First-principles data

Calculations on hexagonal Bi1 Pd2 Te1 (P6̄m2) with DFT-r2SCAN yield a B_0 of 102 GPa.
With r2SCAN+D4, we obtain for 1T-tantalum(IV) sulfide (P3̄m1) an enthalpy of formation of -1.2 eV/atom. In experiments on TaS2 (P63/mmc), the formation enthalpy is -354 kJ/mol (powder, Kubaschewski's thermochemical tables).
Calculations on a (110)-oriented surface of tetragonal Hg1 Na2 O2 (I4/mmm) with band alignment in G0W0 (on r2SCAN's bands) yield an IP (G0W0, most stable surface) of 6.17 eV and a G0W0 electron affinity of 2.74 eV.
With r2SCAN+rVV10, we obtain for ZrSn2S4 (Pbam) a magnetic moment of 0.0 Bohr magnetons per atom.
With DFT-r2SCAN, we obtain for tetragonal La₂CoO₄ (I4/mmm) an elongation ratio of the Wulff shape of 1.33, a degree of flatness of the equilibrium particle shape of 1, an area-averaged γ of the equilibrium crystal shape (ECS) of 0.955 J/m² and an energy of formation of a 5 nm nanocrystal of -2.831 eV/atom.
Calculations on tetragonal copper aluminum telluride (I4̄2d) with r2SCAN+rVV10 yield a surface energy of the most stable (001) termination of 0.499 J/m².
With DFT-r2SCAN, we obtain for tetragonal In1 Lu15 O64 V16 (I4̄m2) an enthalpy of formation of -3.2 eV/atom.
With DFT-r2SCAN, we obtain for cubic Cu1 In5 S8 (F4̄3m) an enthalpy of formation of -0.7 eV/atom.
With r2SCAN+rVV10, we obtain for orthorhombic C₅H₃O₅N₃ (Pna2₁) a STH level depth of 1.58 eV and a hole self-trapping energy of 0.358 eV.
With an optimally tuned hybrid (PBE-based), we obtain for cubic barium tin oxide a tuned SR EXX fraction of 24.8 % and a position variance ⟨r²⟩ − ⟨r⟩² of the tuning Wannier function of 1.01 Å².
Calculations on trigonal Ge2 I6 Mn1 (P3̄1m) with r2SCAN+rVV10 yield a volume of 35 A^3/atom.
Calculations on monoclinic La2 O4 (C2/m) with r2SCAN+rVV10 yield an elongation ratio of the Wulff shape of 1.11, a degree of flatness of the equilibrium particle shape of 1.01, a Wulff area ratio A_{hkl}/A_total for the dominant form of 55 %, an area-averaged γ of the equilibrium crystal shape (ECS) of 0.95 J/m², an energy of formation of a 5 nm nanocrystal of -3.069 eV/atom and an ECS sphericity of 0.862.
Calculations on a (321)-oriented surface of CsCl-type YIn with DFT-r2SCAN yield a surface energy per unit area of 1.0 J/m².
Calculations on a (211)-oriented surface of tetragonal Ge1 In2 Te1 (I4̄2d) with DFT-r2SCAN yield a surface energy per unit area of 0.5 J/m².
Calculations on a (001)-oriented surface of tetragonal In3 La2 Sn3 (P4mm) with DFT-r2SCAN yield a surface energy per unit area of 0.8 J/m².
With r2SCAN+rVV10, we obtain for Ba2CuO2Cl2 (I4/mmm) an elongation ratio of the Wulff shape of 1, a degree of flatness of the equilibrium particle shape of 2.61, a Wulff area ratio A_{hkl}/A_total for the dominant form of 53 %, an area-averaged γ of the equilibrium crystal shape (ECS) of 0.48 J/m², an energy of formation of a 5 nm nanocrystal of -2.335 eV/atom and an ECS sphericity of 0.80.